PBEsol predicts that Ag6AsPS6 [R3, rhombohedral] has a D_calc of 5.522 g/cc, a mean nearest-neighbour distance of 2.310 Å, a lattice parameter a of 10.58 Å, a unit cell dimension c of 8.805 Å, an average distance between As and its 3 nearest neighbours of 2.298 Å and an average distance between P and its 3 nearest neighbours of 2.156 Å.
PET-MAD-S 1.6 (machine-learned potential) predicts that a neutral Te vacancy (site 4 of 4) in In2Te3 [Immm] (30-atom cell, In-rich) has a formation energy E_f of -1.12 eV.
HSE06@PBE predicts that In2PAs [P3m1] has a theoretical minimum direct band gap of 0.748 eV.
r²SCAN predicts that the (111) face of cerium trialuminide (CeAl3) [Pm-3m, cubic] (d_slab = 19.9 Å) has a vacuum work function of 3.38 eV.
PBEsol predicts that MgCdSTe(11-20) [P3m1, trigonal] (d_slab = 8.6 Å) has a surface energy γ of 0.28 J m-2.
r2SCAN+rVV10 gives Li2CuMoWO8 [P1, triclinic] a theoretical largest energy gap near the Fermi level of 1.025 eV and a theoretical HOMO-LUMO energy gap ΔEHL of 0.987 eV.
PET-OMAD-S (machine-learned potential) predicts that the (11-20) surface of CuPt-ordered Ga2PAs [R3m] (8.0 Å film) has a surface energy γ of 0.73 J m-2.
HSE06 predicts that the (100) face of zirconium titanate (ZrTiO4) [Pmma, orthorhombic] (d_slab = 7.8 Å) has a theoretical minimum direct band gap of 4.435 eV. In the lab, bulk ZrTiO4 (alloy, Pbcn) shows a band gap of 3.65 eV (diffuse reflectance at room temperature).
r²SCAN gives AuSe [C2/m] a theoretical E_gap of 0.00 eV. As measured, AuSe (C2/m) has a band gap of 0.6 eV (α, bulk).
LDA gives the (010) surface of brookite TiO2 [Pbca] (4.6 Å film) a surface energy γ of 1.09 J m-2. When TiO2 (brookite, Pbca) is measured, the mean surface energy is 1 J/m² (calorimetry).
revPBE predicts that the neutral nitrogen vacancy (VN) (site 2 of 2) in GaAl2N3 [Immm, orthorhombic] (30-site supercell, all Δμ = 0 relative to the elemental phases) (remark: doubtful: it includes the strain energy of another functional's geometry) has a formation energy E_f of 4.30 eV.
PBE0@PBE predicts that MgZn4S5(100) [I-4, tetragonal] (d_slab = 4.3 Å) has a theoretical E_gap of 3.99 eV.
PBE predicts that a two-dimensional crystal of Si4H (F-terminated in place of the outermost H) has a theoretical minimum direct band gap of 1.467 eV.
r2SCAN+rVV10 gives a tantalum atom occupying a molybdenum lattice site (TaMo) (next to 6 Te) in Mo4SSe3Te4 [P3m1, trigonal] (1 out of 16) a lattice parameter a of 3.407 Å, a unit cell dimension c of 27.14 Å, an average bond length at the dopant site (6 nearest neighbors) of 2.754 Å and a change in average atomic volume of 0.495 %.
rigid-ion Morse (force field) predicts that theta-aluminum(III) oxide(100) (d_slab = 17.3 Å) has a surface energy γ of 1.73 J m-2. In experiments on Al2O3 (phase not stated), the mean surface energy is 0.905 J/m² (face).
PBE predicts that a platinum atom occupying an osmium lattice site (PtOs) in LuOs3B2 [P6/mmm, hexagonal] (1 out of 18) (remark: doubtful: it includes the strain energy of another functional's geometry) has an energy of substitution of -0.73 eV.
r²SCAN predicts that a neutral gallium-on-arsenic antisite (GaAs) (site 2 of 2) in Al3Ga3As4Bi2 [Cm, monoclinic] (48-site supercell) (remark: doubtful) has a net spin magnetization integrated over the cell of 0.250 μB and a maximum local spin moment of 0.025 μB.
HSE06 predicts that zinc-blende ZnS has a theoretical E_gap of 3.48 eV. Measurements on ZnS (F-43m) find a band gap of 3.68 eV (cubic, 298 K).
PBE predicts that a phosphorus substitutional (PC) in a sheet of carbon (C) (3.12% P-doped) has a height difference Δz between the highest and lowest atoms of 1.299 Å, an average bond length at the dopant site (3 nearest neighbors) of 1.765 Å and a ΔA_atom/A_atom of 1.003 %.
PBE predicts that the (110) surface of Nb2SiC [P4/mmm] (9.7 Å film) has a surface energy γ of 0.27 J m-2.
r²SCAN gives a copper atom occupying a cadmium lattice site (CuCd) in CdHgSTe [R3m, rhombohedral] (1 out of 7) (remark: doubtful) a net spin magnetization integrated over the cell of 0.203 μB and a maximum local spin moment of 0.049 μB.
PBE+D3(BJ) gives a two-dimensional crystal of In3GaSe3S [Pm, monoclinic] (1-layer-thick film) an energy of cleavage of 0.31 J m-2.
r2SCAN+D3(BJ) gives delta′-niobium(III) nitride [P63/mmc, hexagonal] a volume per atom of 10.5 Å^3/atom. In the lab, it shows a volume of 10.55 Å³/atom (diffraction).
HSE06@PBE gives HgZn2SeTe2(100) [Imm2, orthorhombic] (d_slab = 6.4 Å) an ionization potential of 5.68 eV.